Computed values

1. CsUTaS6 (cesium uranium tantalum sulfide) in P312: HSE06 computed band gap 1.86 eV
2. NaAgMoBr6 (sodium silver molybdenum bromide) in P-31c: HSE06 computed band gap 0.90 eV
3. RbFe2SnBr8 (rubidium iron tin bromide) in P1: HSE06 computed band gap 2.07 eV
4. orthorhombic osmium hexafluoride: HSE06 computed band gap 1.66 eV
5. Rh-Ga compound Rh5Ga6 in Immm: r2SCAN computed band gap 0.00 eV
6. C10H6N2O4 in P-1: HSE06 computed band gap 2.84 eV
7. kanonaite (MnAlSiO5): HSE06 computed band gap 3.89 eV
8. ScNb3(PO4)6 in R3: HSE06 computed band gap 4.58 eV
9. rock-salt PrN in Fm-3m: HSE06 (remark: 4f levels left out) computed band gap 0.54 eV [experiment: smallest direct gap 1.03 eV (optical absorption edge)]
10. NaSeS2 in C2/c: HSE06 computed band gap 0.00 eV
11. La2CuO4 in Cmce: r2SCAN computed band gap 0.88 eV
12. Ba2PuO2(AsO4)2 in C2/m: HSE06 computed band gap 3.45 eV
13. lithium hexatitanate (Li2Ti6O13) in C2/m: HSE06 computed band gap 4.63 eV [experiment: band gap 3.52 eV (powder)]
14. ScZrN in P3m1: HSE06 computed band gap 0.00 eV
15. BaNbO3 (barium niobium oxide) in P6_3/mmc: r2SCAN computed band gap 0.10 eV
16. rubidium hexachlorostannate (Rb2SnCl6) in Fm-3m: GW (G0W0@r²SCAN) computed band gap 5.37 eV [experiment: optical gap 4.42 eV (powder, diffuse reflectance)]